Q: What does LDA give for antifluorite Mg₂C (under biaxial strain of +0.75% in the (110) plane) (remark: without LO-TO splitting)?
A: The top zone-centre optical mode is 422 cm^-1.

Q: What does rSCAN give for CaYPt₂ in P4/mmm, tetragonal (+1.5% strain along the [001] axis, no transverse cell relaxation)?
A: The density of states within about 0.2 eV of the Fermi energy is 0.432 states/eV per atom.

Task: estimate the PET-MAD-S 1.6 (machine-learned potential) result for hexagonal WC in P6̄m2, hexagonal (under biaxial strain of +3% in the (112̄0) plane).
Answer: min. optical phonon freq. at Γ (imag. as negative) 523.0 cm^-1

Task: estimate the HSE06 result for rhombohedral LaFeO3 in R-3c (-2% uniaxial strain along [0001]).
Answer: largest on-site spin moment 4.183 μB
In the lab, unstrained LaFeO3 (orthorhombic perovskite, Pnma) shows an ordered moment of 4.6 μB (for Fe).